Computed values

At the GW (G0W0 from PBE) level, MoSeTe (P6̄m2) (-1% isotropic strain within the (0001) plane) (remark: doubtful) shows a computed E_g^dir of 1.078 eV. According to HSEsol, wurtzite CdSe (P6₃mc) (shear strain of +2.25% between the [112̄0] and [11̄00] directions) has a computed E_g^dir of 1.560 eV. Experimentally, unstrained CdSe (α, P63mc) has a band gap of 1.74 eV (298 K). At the PBE+D3(BJ) level, InGa₅N₆ (Cm) (uniaxial [100] strain of +2%) shows a computed E_g^dir of 1.244 eV. At the PBEsol+D3(BJ) level, CuBiSeCl₂ (Cmcm) (+0.8% isotropic strain within the (001) plane) shows a computed E_g^dir of 0.501 eV. When unstrained CuBiSeCl2 (Pnma) is measured, the band gap is 1.33 eV (powder, 300 K, diffuse reflectance).